Calculated properties

* GaSc3N4 (Imma): LAK (remark: doubtful: it includes the strain energy of another functional's geometry) energy of formation -1.58 eV per atom
* Gd$_3$LaB$_{24}$ (P4/mmm): PBE+U energy of formation -0.45 eV per atom
* KCuMnS$_2$ (I$\bar{4}$m2): GGA-PBE (remark: doubtful: it includes the strain energy of another functional's geometry) energy of formation -0.71 eV per atom
* ordered In$_{0.25}$Ga$_{0.75}$P$_{0.5}$Sb$_{0.5}$ (R3m): LAK (remark: doubtful: it includes the strain energy of another functional's geometry) energy of formation -0.34 eV per atom
* GaY$_5$N$_6$ (Cm): r2SCAN meta-GGA (remark: doubtful: it includes the strain energy of another functional's geometry) energy of formation -1.55 eV per atom
* Nb$_4$CoSi (P4/mcc): r2SCAN meta-GGA (remark: doubtful: it includes the strain energy of another functional's geometry) energy of formation -0.34 eV per atom
* IrNi$_3$Si$_4$ (Pm): PET-OMat-S (machine-learned potential) energy of formation -0.53 eV per atom
* fluorite CdF2 (Fm-3m): PET-MAD-S 1.6 (machine-learned potential) energy of formation -2.52 eV per atom [experimental value: formation enthalpy -700 kJ/mol (298 K, thermochemical tables)]